CdS (space group P63/mmc)
functional: DFT (PBEsol)
energy relative to zinc blende: 127.7 meV atom⁻¹

ε-Fe2N-type W<sub>2</sub>C, +2.4% equibiaxial strain in (10-10), other strain components zero
functional: DFT (PBEsol)
calculated E<sub>gap</sub>: 0.00 eV
measured: unstrained W2C (hexagonal): band gap = 0 eV (a metal, no gap)

rutile SnO<sub>2</sub> (space group P4<sub>2</sub>/mnm), +1.6% equibiaxial strain in (001), other strain components zero
functional: PET-MAD-S 1.6 (machine-learned potential)
E<sub>strained</sub> − E<sub>unstrained</sub>: 7.631 meV atom⁻¹
avg. in-plane stress (+ = tension): 6.037 GPa

ordered PtGe<sub>0.5</sub>Si<sub>0.5</sub> (space group P2<sub>1</sub>/c), fixed Ni<sub>2</sub>GeSi cell
functional: r2SCAN meta-GGA
near-Fermi-level density of states (DOS, window half-width ≈ 0.4 eV): 0.207 states/eV per atom

Li8Se3O (space group Pm-3m)
functional: DFT (PBE)
calculated E<sub>gap</sub>: 2.43 eV

TiSn<sub>2</sub>S<sub>6</sub> (space group P-3m1), under biaxial strain of -2.4% in the (0001) plane
functional: PBE+D3(BJ)
lattice strain perpendicular to the (0001) planes: 1.570 %

In<sub>3</sub>GaP<sub>2</sub>As<sub>2</sub> (space group P-4m2)
functional: r2SCAN meta-GGA
formation energy per atom: -0.39 eV per atom

Sc2InN3 (space group C2/m), C2/m order with 50% unlike pairs
functional: PET-MAD-S 1.6 (machine-learned potential)
average volume per atom: 11.8 Å^3/atom

Sr<sub>2</sub>InNbO<sub>6</sub> (space group P4/mmm)
functional: TPSS
remark: doubtful: it includes the strain energy of another functional's geometry
formation energy per atom: -2.51 eV per atom

LiAgB2Si2 (space group P-3m1)
functional: MACE-MPA-0 (machine-learned potential)
average volume per atom: 13.4 Å^3/atom

LaAgOS (space group P3m1)
functional: HSE06 hybrid DFT
calculated direct gap E<sub>g</sub>,dir: 1.097 eV

MoSe<sub>2</sub>, isolated sheet, biaxial strain ε<sub>∥</sub> = +3%
functional: DFT (PBE)
E<sub>strained</sub> − E<sub>unstrained</sub>: 21.79 meV atom⁻¹
average in-plane stress (tensile positive): 3.483 N/m

Hg<sub>2</sub>SbCl (space group R3m)
functional: DFT (PBE)
average volume per atom: 36.0 Å^3/atom

WMoO6, sheet
functional: DFT (PBEsol)
cell length a: 3.697 Å
unit cell dimension b: 3.820 Å
height difference Δz between the highest and lowest atoms: 6.285 Å

SrPb<sub>2</sub>Zr<sub>2</sub>Nb<sub>2</sub>O<sub>12</sub> (space group R-3m), fixed Ba<sub>2</sub>SrZr<sub>2</sub>Nb<sub>2</sub>O<sub>12</sub> cell
functional: HSE06@PBE
calculated direct gap E<sub>g</sub>,dir: 4.102 eV

Ti<sub>4</sub>S<sub>2</sub>Se<sub>3</sub>Te<sub>3</sub> (space group P3m1)
functional: PET-OMat-S (machine-learned potential)
remark: doubtful: it includes the strain energy of another functional's geometry
formation energy per atom: -0.89 eV per atom

InAs, under biaxial strain of -2% in the (001) plane
functional: PBE+D3(BJ)
average volume per atom: 28.1 Å^3/atom
measured: unstrained InAs (F-43m): volume = 27.79 Å³/atom (diffraction)

Zr<sub>2</sub>NbSiO<sub>8</sub> (space group Cmmm)
functional: r2SCAN meta-GGA
remark: doubtful: it includes the strain energy of another functional's geometry
formation energy per atom: -3.12 eV per atom

HfO<sub>2</sub>, isolated sheet
functional: RPBE+SOC
EA: 2.81 eV

HfZr<sub>4</sub>NbN<sub>6</sub> (space group Cm), under biaxial strain of +1.5% in the (001) plane
functional: r2SCAN meta-GGA
near-Fermi-level density of states (DOS, window half-width ≈ 0.4 eV): 0.352 states/eV per atom
E<sub>strained</sub> − E<sub>unstrained</sub>: 8.490 meV atom⁻¹
avg. in-plane stress (+ = tension): 7.914 GPa

RuSi<sub>2</sub> (space group I4/mmm)
functional: DFT (PBE)
formation energy per atom: -0.23 eV per atom
measured: RuSi2 (phase not stated): formation enthalpy = -16 kcal/mol, or -0.231 eV/atom (298 K)

PbSb (space group P6/mmm), fixed SnSb cell
functional: r2SCAN meta-GGA
nearest-neighbor distance averaged over all atoms: 3.080 Å
average Pb-site bond length (8 nearest neighbors): 3.207 Å

K<sub>2</sub>MoCl<sub>3</sub>Br<sub>3</sub> (space group R3m)
functional: PET-OMat-S (machine-learned potential)
min. optical phonon freq. at Γ (imag. as negative): -33.49 cm⁻¹

Al<sub>3</sub>PAsSb (space group Imm2)
functional: r2SCAN meta-GGA
cell length a: 4.085 Å
unit cell dimension b: 4.086 Å
c: 17.30 Å
D<sub>calc</sub>: 3.549 g/cm^3
nearest-neighbor distance averaged over all atoms: 2.471 Å